| Compound | Symmetry | System | Theory | Remark | Result | experiment |
|---|---|---|---|---|---|---|
| TiMo4AlC2 | #187 | - | WC | doubtful: it includes the strain energy of another functional's geometry | E_f -0.2 eV per atom | - |
| ordered Cs0.5Rb0.5AlS2 | #5 | uniaxial [010] strain of -2% | PBEsol | - | lowest q = 0 optical phonon frequency ν_opt (minus sign if imaginary) 32.15 cm^-1; mean electronic dielectric constant ε∞ 3.615; mean long-wavelength refractive index 1.901 | - |
| NiTe | R-3m | +1% uniaxial strain along [1-100] | rVV10 | - | volume 22 Å³/atom | unstrained NiTe (P63/mmc): volume = 18.45 Å³/atom (diffraction) |
| Ti3Ta2NbMn3Ru3 | #35 | - | PBEsol | - | B0 239 GPa | - |
| rock-salt gallium(III) nitride | #225 | - | PBEsol | - | volume 9 Å³/atom | GaN (P63mc): volume = 11.52 Å³/atom (diffraction) |
| Mg2ZnCd2S2Te3 | Cm | - | evGW0@r2SCAN | - | calculated energy band gap 2.1 eV | - |
| ordered Cu2HgSi0.5Ge0.5S4 | #6 | uniaxial [100] strain of +0.5% | CAM-B3LYP | - | calculated energy band gap 4.3 eV | - |
| BaPt2Zn4 | I4/mmm | - | PBEsol | - | volume 17 Å³/atom | - |